PET-OMat-S+D3(BJ) (machine-learned potential) gives Sn5S3Se7 (space group Cm) a ΔEf of -0.42 eV per atom.
PBE+D3(BJ) gives CuScAsCl (space group R3m) a density of states within about 0.2 eV of the Fermi energy of 0.666 states/eV per atom, an avg. Fermi velocity vF of 2.910 10⁵ m/s, a spin polarization near EF of 19.44 % and a maximum atom-resolved spin moment of 0.255 μ_B.
BLYP gives an ultrathin sheet of VCl3 (+2.4% equibiaxial in-plane strain) a density of states within about 0.2 eV of the Fermi energy of 0.654 states/eV per atom, a spin polarization near EF of 100 %, a maximum atom-resolved spin moment of 2.071 μ_B, a strain energy Es of 6.188 meV per atom and a mean in-plane 2D stress (positive = tensile) of 0.971 N/m.
PET-MAD-S 1.6 (machine-learned potential) predicts that rocksalt PbSe (space group Fm-3m) (+0.8% [110] uniaxial strain) has a frequency of the lowest Γ-point optical mode (negative values denote imaginary frequencies) of 39.86 cm⁻¹.
LAK gives TaVSe5 (space group I4mm) (at p = 4 GPa) a density of states within about 0.2 eV of the Fermi energy of 0.578 states/eV per atom.
DFT-PBEsol predicts that Cs4V2S5 (space group Cm) (-2.4% biaxial strain in the (010) plane) has a longest V bond length in the first coordination shell of 2.167 Å and an εzz (z normal to the (010) plane) of 1.579 %.
LAK predicts that GdYPt2Pb2 (space group R3m) has a magnetic moment of 1.36 μB per atom.
Experiment gives unstrained PbWO4 (P21/c) an optical gap of 3.75 eV (6 K, exciton band from reflectance with Kramers-Kronig analysis). DFT-PBE gives raspite-type PbWO4 (-0.5% [100] uniaxial strain) a calculated VBM–CBM gap of 2.62 eV.
DFT-r2SCAN gives PbAl2HfO6 (space group P4/mmm) (at p = 6 GPa) an atomic volume of 9.8 Å³ per atom.
As measured, unstrained GaP (zincblende, F-43m) has a band gap of 2.25 eV (indirect). DFT-HSE06 predicts that GaP (space group F-43m) (on the lattice of InP) has a calculated VBM–CBM gap of 0.55 eV.
DFT-PBE gives MoAl5 (space group P6322) a ΔEf of -0.25 eV per atom.
Experimentally, La2PdO4 (I4/mmm) has a volume of 14.82 Å³/atom (diffraction). DFT-PBEsol gives T′-La2PdO4 (space group I4/mmm) an atomic volume of 14.5 Å³ per atom.